First-principles data

Compound, Symmetry, System, experiment, Method, Remark, Result
tetragonal TiNiCu2Al8, P422, -, -, PBE, doubtful: it includes the strain energy of another functional's geometry, ΔE_f -0.16 eV/atom
Au2In6Sn, P-3m1, "+2.4% biaxial strain in the (0001) plane, other dimensions held", -, SevenNet-0 (machine-learned potential), -, ΔE vs. the undeformed cell 7.321 meV/atom; average of the two in-plane principal stresses (tension taken as positive) 1.705 GPa
monoclinic W3Ta5, P2/m, "+4.5% shear, axes [001] and [010]", -, PBE, -, DOS within ~0.2 eV of E_F 0.787 states/eV per atom; ΔE vs. the undeformed cell 8.800 meV/atom; shearing stress (τ) 3.556 GPa
Ba2ZrTiO6, P4/mmm, -1.5% uniaxial strain along [110], -, PBEsol, -, cell length a 4.078 Å; lattice constant c 8.156 Å; calculated density 6.242 g/cm3; average nearest-neighbour interatomic distance 2.167 Å; smallest first-neighbour distance of barium 2.824 Å; maximum first-shell Ba–neighbour separation r_max 2.944 Å
SiO2, P6222, -, "a = 5, c = 5.46 Å (β-quartz), density 2.533 g/cm³ (β-quartz)", PBEsol, -, cell length a 5.080 Å; lattice constant c 5.559 Å; calculated density 2.409 g/cm3; average nearest-neighbour interatomic distance 1.615 Å
NiAg, R-3m, -, -, LDA, -, second-order elastic constant C12 146.1 GPa; second-order elastic constant C13 116.4 GPa; second-order elastic constant C33 305.9 GPa; second-order elastic constant C44 57.11 GPa; highest spin magnetic moment among all atomic sites 0.144 μB; Poisson's ratio (Hill) 0.339
FePtPdNi, Pmmm, +1% biaxial strain in the (001) plane, -, EAM (force field), -, ΔE vs. the undeformed cell 1.288 meV/atom; average of the two in-plane principal stresses (tension taken as positive) 1.562 GPa
tetragonal La2ZnVO6, P4/mmm, -, -, PBEsol, -, atomic volume 11.7 Å^3/atom
rock-salt NaBr, Fm-3m, -, "NaBr (Fm-3m): highest zone-centre phonon 135 cm⁻¹ (film, far-infrared transmission)", PBE, without LO-TO splitting, highest phonon wavenumber at q = 0 (without LO–TO splitting) 120 cm^-1
tetragonal ordered Hf0.5Ti0.5O2, I-4m2, biaxially strained by +0.75% in the (001) plane, -, PBE, without LO-TO splitting, highest phonon wavenumber at q = 0 (without LO–TO splitting) 643 cm^-1
wurtzite AlP, P63mc, -, AlP (F-43m): smallest direct gap 3.62 eV, HSEsol, -, calculated direct band gap 3.160 eV
tetragonal Ba2SnRuO6, P4/mmm, -, -, SevenNet-0 (machine-learned potential), -, atomic volume 14.2 Å^3/atom
orthorhombic ordered W0.5Mo0.5N, Pnnm, biaxially strained by -1.6% in the (001) plane, -, PBE, -, atomic volume 10.0 Å^3/atom
monoclinic InGaAl5As7, Cm, uniaxially strained by +2% along [010], -, vdW-DF-C09, -, m_h* (harmonic average over directions) 0.172 m0
trigonal Ba2SiNbS6, P-3m1, -, -, PBEsol, -, calculated density 4.466 g/cm3; average nearest-neighbour interatomic distance 2.531 Å; cell length a 6.685 Å; lattice constant c 5.649 Å; average distance from the Nb site to its 6 nearest neighbors 2.456 Å
HfTeSe2, -, freestanding sheet, -, PBEsol, doubtful, vacuum work function 4.88 eV
orthorhombic RbVOF4, Pnma, -, -, r²SCAN, -, highest spin magnetic moment among all atomic sites 0.000 μB
trigonal Hf3Mo3C2N4, P3m1, biaxially strained by +1.5% in the (11-20) plane, -, PET-MAD-S 1.6 (machine-learned potential), -, ΔE vs. the undeformed cell 8.373 meV/atom; average of the two in-plane principal stresses (tension taken as positive) 8.015 GPa
monoclinic Hf8C3N3, C2/m, "+2% biaxial strain parallel to (001), zero out-of-plane strain", -, PET-OMAD-S (machine-learned potential), -, ΔE vs. the undeformed cell 15.84 meV/atom; average of the two in-plane principal stresses (tension taken as positive) 8.950 GPa
10H-SiC, P3m1, "+2% uniaxial strain along [0001], other dimensions held", unstrained SiC (3C): band gap 2.3 eV (indirect; same value listed for 0 K and room temperature), HSE06@PBE, -, calculated E_g 2.88 eV
Ru2RhPt, P3m1, -2.4% uniaxial strain along [1-100], -, SevenNet-0 (machine-learned potential), -, atomic volume 14.5 Å^3/atom
SrGeCO, P3m1, -, -, PBEsol, -, atomic volume 18.6 Å^3/atom
Magnéli phase V5O9, P-1, -, -, PBEsol, -, DOS within ~0.4 eV of E_F 0.559 states/eV per atom; spin polarization P close to the Fermi level 78.99 %; highest spin magnetic moment among all atomic sites 1.172 μB
rhombohedral BaTiO3, R3m, uniaxially strained by +1% along [0001], "unstrained BaTiO3 (R3m): a = 5.655, c = 6.955 Å (diffraction); unstrained BaTiO3 (phase not stated): density 5.9 g/cm³ (described as isotropic)", PBE, -, cell length a 5.744 Å; lattice constant c 7.168 Å; calculated density 5.672 g/cm3; average nearest-neighbour interatomic distance 2.055 Å; smallest first-neighbour distance of barium 2.808 Å; maximum first-shell Ba–neighbour separation r_max 3.014 Å